1. Li2GeVO4 (Pmn21): PBE+U formation energy -2.20 eV per atom
2. KBaZrNbO6 (F-43m), +0.8% biaxial strain in the (001) plane: SevenNet-0 (machine-learned potential) volume 14.6 Å³ per atom
3. ordered Ga0.5Al0.5As (Cm), [100] axis strained uniaxially by -0.75%: LDA calculated band gap 0.91 eV
4. MgGeN2 (P3m1), [0001] axis strained uniaxially by +1.5%: HSE06@PBE calculated smallest direct gap 1.481 eV; vs experiment: MgGeN2 (Pna21): band gap 4.28 eV (film, optical transmittance)
5. CuAu-ordered Ga0.5Al0.5N, -1.5% biaxial strain in (110), no Poisson relaxation: PBE calculated smallest direct gap 2.850 eV
6. WSeS (P-3m1): PBE+D3(BJ) hole mass (harmonic mean over directions) 0.716 m_e
7. PbO, nanosheet: rSCAN electron affinity 1.89 eV
8. ordered Hg0.5Zn0.5S (R3m), (0001) in-plane biaxial strain of +2%: PET-OMat-S (machine-learned potential) energy relative to the unstrained cell 6.007 meV/atom, mean in-plane stress, positive in tension 2.003 GPa
9. AgCuSnBi (Pmm2): PBE (remark: without LO-TO splitting) highest zone-center phonon 211 cm⁻¹
10. ordered Hf0.5Ti0.5N (P-6m2): r²SCAN (remark: doubtful) mean Fermi velocity 4.207 10⁵ m/s
11. WAl (P4/mmm): optB88-vdW volume 15.5 Å³ per atom
12. Li2Eu (Fd-3m): r²SCAN volume 28.4 Å³ per atom
13. KAg7Mn2O6 (C2/m): PBE+U formation energy -0.75 eV per atom
14. ordered Hf0.75Zr0.25S2 (C2/m), [001] axis strained uniaxially by +0.8%: PBE+D3(BJ) volume 21.8 Å³ per atom
15. TlInAsBr (Fmmm): PET-OMat-S (machine-learned potential) volume 30.9 Å³ per atom
16. arsenopyrite (FeAsS): rSCAN (remark: doubtful) hole mass (harmonic mean over directions) 1.429 m_e
17. BaRuO3 (Cmmm), on the lattice of SrRuO3: HSEsol magnetic moment 0.40 μB per atom; vs experiment: unstrained BaRuO3 (3C cubic perovskite, Pm-3m): saturation moment per atom 0.16 μB
18. B2NP (P-3m1): rev-vdW-DF2 lattice constant a 2.646 Å, lattice constant c 5.174 Å, density 3.526 g/cm³, mean distance to the nearest neighbour 1.931 Å
19. TaCr4C5 (R-3m), ISPIN = 1: BLYP (remark: doubtful: it includes the strain energy of another functional's geometry) energy relative to the ferromagnetic start 26.25 meV per Cr atom
20. Ni2PtPd (C2/m), -1% biaxial strain in the (001) plane: SevenNet-0 (machine-learned potential) volume 13.4 Å³ per atom
21. ordered Ba0.5Sr0.5TiO3 (R3m): PBEsol+U electron effective mass 0.83 electron masses
22. ordered In0.5Al0.5N (P3m1), [0001] axis strained uniaxially by +1.5%: LDA (remark: doubtful) mean electronic relative permittivity 6.475
23. SnPbHf2O6 (Amm2): PBEsol calculated smallest direct gap 1.675 eV
24. CsW2O6 (Fd-3m), (001) in-plane biaxial strain of -4.5%: PET-MAD-S 1.6 (machine-learned potential) energy relative to the unstrained cell 49.58 meV/atom, mean in-plane stress, positive in tension -12.88 GPa